First-principles data

| Compound | Symmetry | Case | Method | Remark | Result | expt. |
|---|---|---|---|---|---|---|
| SrPd3Au2 | P6/mmm | - | r2SCAN meta-GGA | - | ρ(300 K) 16 μΩ cm | - |
| YOF | F-43m | on the lattice of LaOF | DFT-LDA | - | calculated band gap E_g 4.5 eV | unstrained YOF (R-3m): band gap = 7.2 eV (powder) |
| tetragonal copper nitroprusside (FeCuC5N6O) | - | -2.4% isotropic strain within the (001) plane | DFT (PBEsol) | - | mean atomic volume 18 Å^3/atom | - |
| CoPt8 | No. 139 | under 5 GPa | MEAM (force field) | without LO-TO splitting | maximum zone-center phonon frequency (no LO-TO splitting) 193 1/cm | - |
| CaSrZnN2 | No. 107 | - | DFT (PBEsol) | - | lowest optical phonon frequency at Γ (imaginary shown as negative) 120.4 1/cm; Tr(κ_L)/3 at 300 K 4.357 W m⁻¹ K⁻¹; lattice thermal conductivity κ_⊥ (normal to c) at 300 K 4.244 W m⁻¹ K⁻¹; c-axis lattice thermal conductivity at 300 K 4.583 W m⁻¹ K⁻¹; isotropic average of the lattice thermal conductivity tensor at 300 K in the absence of isotopic disorder 4.424 W m⁻¹ K⁻¹ | - |
| Cd2Al2Se5 | No. 164 | in the Mg2Al2Se5 lattice | HSE06+D3 | without LO-TO splitting | maximum zone-center phonon frequency (no LO-TO splitting) 489 1/cm | - |
| BaCaPBr | No. 160 | - | r2SCAN meta-GGA | - | electron effective mass 0.50 m₀ | - |
| La3Y3In3Mg2Al | No. 44 | - | HSE06 hybrid DFT | - | near-Fermi-level density of states (DOS, window half-width ≈ 0.4 eV) 0.478 states/eV per atom | - |